compound	symmetry	system	functional	remark	result	observed
Ti3N	P6322	-	r²SCAN	-	average volume per atom 14 Å^3/atom	-
SnCr₃	Pm3̄n, #223	-	PBEsol+DMFT	-	largest long-lived d-shell local moment in the paramagnetic state 0.375 μ_B; largest unscreened (instantaneous) d-shell local moment 2.094 μ_B; QP mass enhancement 1.446	-
Al₃Fe₂	I4/mmm, #139	-	r²SCAN	doubtful	magnetization M 0.0 μB per atom	-
Ga₂InY₂Sb₅	I4mm, #107	-	MACE-MPA-0 (machine-learned potential)	-	ΔEf -0.4 eV/atom	-
C₄H₉NO₂Se	P1̄, #2	uniaxial strain ε = -0.5% along [010]	r2SCAN+D3(BJ)	-	ΔE vs. the undeformed cell 0.029 meV per atom; uniaxial stress (+ tensile, − compressive) -0.234 GPa	-
Co2NiCu	P21/m	-	HSE06	doubtful	average volume per atom 12 Å^3/atom	-
Al₄Cu₃RhTa₄	Amm2, #38	at p = 10 GPa	PBEsol	-	D(E) averaged from about 0.4 eV below to about 0.4 eV above EF 0.621 states/eV per atom	-
C₁₃H₆S₁₂	P1̄, #2	at p = 0.5 GPa	rVV10	-	average volume per atom 14 Å^3/atom	C13H6S12 (P-1) at ambient pressure: volume = 15.35 Å³/atom (150 K, diffraction)
Y₂SiCrO₈	I4̄, #82	-	WC	-	computed band-gap energy 0.9 eV	-
Kr	P63/mmc	+2% uniaxial strain along [1-100]	rVV10	-	average volume per atom 43 Å^3/atom	-
TlNO₂ (thallium nitrite)	P3₁21, #152	+2.4% (0001) biaxial strain	r²SCAN	-	CBM effective mass 1.20 m_e	-
MgGaSbS	R3m	-	PBEsol	-	computed direct gap Eg,dir 0.919 eV	-
NbTiSi₂As₂	P4mm, #99	-	HSEsol	-	computed band-gap energy 0.0 eV	-
Ni₂Co₂Ti₃ZrGe₄	Pm, #6	at p = 1.5 GPa	SOGGA11	-	computed band-gap energy 0.0 eV	-
β-manganese pyrovanadate	C2/m, #12	-1.6% (001) biaxial strain	GAM	without LO-TO splitting	highest phonon wavenumber at q = 0 (without LO–TO splitting) 841 cm^-1	-
C₁₃H₆F₄O₄Se	P2₁2₁2₁, #19	-	rVV10	doubtful	CBM effective mass 5.27 m_e	-
AgSr₂O₂I	R3̄m, #166	-	SOGGA	without LO-TO splitting	highest phonon wavenumber at q = 0 (without LO–TO splitting) 544 cm^-1	-
CSe₂ (carbon diselenide)	Pnma, #62	-	HSE06+D3	-	ρ_calc 2.826 g cm⁻³; average nearest-neighbour interatomic distance 1.688 Å; b lattice parameter 7.118 Å; c lattice constant 6.035 Å; average first-shell bond length around the Se site 1.688 Å	-
SnRu₆Cr	P4/mmm, #123	-	LDA	-	computed band-gap energy 0.0 eV	-
Zn₂Cd₃MgTe₆	Cm, #8	-	PBEsol	-	ΔEf -0.4 eV/atom	-
Al₆Zn₆ScY₂	Fmmm, #69	uniaxial strain ε = +1.2% along [001]	BEEF-vdW	-	computed band-gap energy 0.0 eV	-
TaHf₂S₂Se₄	P3m1, #156	uniaxial strain ε = -0.8% along [0001]	vdW-DF-C09	-	D(E) averaged from about 0.2 eV below to about 0.2 eV above EF 0.308 states/eV per atom	-
SiO₂ (silica)	P6₂22, #180	uniaxial strain ε = +2.4% along [0001]	M05-2X	-	computed direct gap Eg,dir 10.80 eV	unstrained SiO2 (P42/mnm): optical gap = 8.75 eV (single crystal, 290 K, optical absorption threshold)
Sn₅GaMg₄	P4/mmm, #123	-	PBEsol	-	lowest Γ-point phonon frequency excluding acoustic modes (imaginary reported as negative) 21.04 cm^-1; 589 nm reflectivity 77.07 %; n(589 nm) 2.490; imaginary part of the refractive index at 589 nm 5.591; n(193 nm) 0.221; imaginary part of the refractive index at 193 nm 1.974	-
MgMnPbF₆	P312, #149	-	PBEsol	-	magnetization M 0.6 μB per atom	-
Ir3Co5	Pmm2	-	PBEsol	-	ρ_calc 15.35 g cm⁻³; average nearest-neighbour interatomic distance 2.487 Å; unit-cell edge length a 2.613 Å; b lattice parameter 8.203 Å; c lattice constant 4.398 Å; mean Ir-site bond distance (CN = 12) 2.567 Å	-
TaMoTiO₆	P3̄1c, #163	uniaxial strain ε = +3% along [112̄0]	PBEsol	-	magnetization M 0.3 μB per atom	-
Mg2Gd3In	Cmmm	-	PBEsol	-	ΔEf -0.3 eV/atom	-
Ni₅Rh₄Ru₂	P1̄, #2	-	MACE-MPA-0 (machine-learned potential)	-	ΔEf 0.1 eV/atom	-
GeAs₄S₇	P3̄m1, #164	-	vdW-DF3-opt1	-	computed band-gap energy 0.6 eV	-
Zn₂HgCdS₄	Aem2, #39	-	HSE06	-	ΔEf -0.7 eV/atom	-
MgSrSb	I4/mmm, #139	cell parameters taken from CaMgSb	BEEF-vdW	-	D(E) averaged from about 0.2 eV below to about 0.2 eV above EF 0.252 states/eV per atom	-